{"compound": "Ni2Si", "space_group": "Pnma", "system": "+1% uniaxial strain along [010]", "method": "r2SCAN", "lattice parameter a [Å]": 4.916, "length of lattice vector b [Å]": 3.731, "unit-cell parameter c [Å]": 6.990, "crystallographic density D_x [g/cm³]": 7.538, "mean NN distance [Å]": 2.302, "shortest bond length from Si to its first coordination sphere [Å]": 2.289, "measured": "Ni2Si (Pnma): a = 4.992, b = 3.741, c = 7.061 Å (on the paper's own axes); unstrained Ni2Si (Pnma): density = 7.4 g/cm³ (300 K)"}
{"compound": "Hg₇S₃Te₄", "space_group": "No. 160", "method": "Stillinger-Weber (force field)", "Hill-averaged shear modulus G_H [GPa]": 15.98, "Young's modulus (Voigt–Reuss–Hill average) [GPa]": 43.30, "C11 [GPa]": 70.45, "C12 [GPa]": 38.81, "C13 [GPa]": 37.33, "C33 [GPa]": 79.60}
{"compound": "C₃₈H₅₂N₂Se₂", "space_group": "No. 2", "method": "r2SCAN+D3(BJ)", "remark": "doubtful: the cell isn't fully relaxed", "cell volume per atom [Å^3/atom]": 8.6}
{"compound": "In4SbAs3Ge4S4", "space_group": "R3m", "method": "PBEsol", "cell volume per atom [Å^3/atom]": 25.2}
{"compound": "RuCoPtAl", "space_group": "No. 216", "method": "WC", "net magnetization [μ_B/atom]": 0.40}
{"compound": "Mn₃Co₄Pt", "space_group": "No. 115", "method": "PBEsol+DMFT", "largest paramagnetic-state d-shell local moment at long times [μ_B]": 3.576, "instantaneous d-shell moment (maximum over sites) [μ_B]": 3.737}
{"compound": "FeBi₂O₆", "space_group": "No. 58", "method": "PBEsol", "cell volume per atom [Å^3/atom]": 14.2}
{"compound": "C₄H₉NSe₃", "space_group": "No. 19", "method": "r2SCAN+D3(BJ)", "E_form [eV/atom]": -0.03}
{"compound": "C₁₂H₃₆Cl₁₂O₆S₆Tc₃", "space_group": "No. 2", "system": "under 3 GPa pressure", "method": "r2SCAN+rVV10", "lattice parameter a [Å]": 8.236, "length of lattice vector b [Å]": 8.540, "unit-cell parameter c [Å]": 12.62, "crystallographic density D_x [g/cm³]": 2.337, "mean NN distance [Å]": 1.403, "shortest bond length from Cl to its first coordination sphere [Å]": 2.296, "measured": "C12H36Cl12O6S6Tc3 (P-1): a = 8.703, b = 8.968, c = 13.901 Å (200 K, X-ray diffraction, on the paper's own axes)"}
{"compound": "Sr2CoPd3Al4", "space_group": "P-4m2", "system": "on the lattice of Sr2CoPd3Ga4", "method": "r2SCAN", "remark": "doubtful: it relaxed to a cell whose proportions differ from the given one's by over 8%", "net magnetization [μ_B/atom]": 0.13}
{"compound": "U₂BiN₂", "space_group": "No. 139", "system": "(001) plane strained biaxially by +2.4%", "method": "PBEsol", "lattice parameter a [Å]": 3.945, "unit-cell parameter c [Å]": 12.03, "crystallographic density D_x [g/cm³]": 12.65, "mean NN distance [Å]": 2.478, "shortest bond length from N to its first coordination sphere [Å]": 2.250, "longest N–neighbour distance in the first coordination sphere [Å]": 2.250, "measured": "unstrained U2BiN2 ((Na,Bi)2O2Cl type, I4/mmm): a = 3.929, c = 12.548 Å"}
{"compound": "LuIrSi3", "space_group": "I4mm", "method": "PBEsol", "E_form [eV/atom]": -0.76}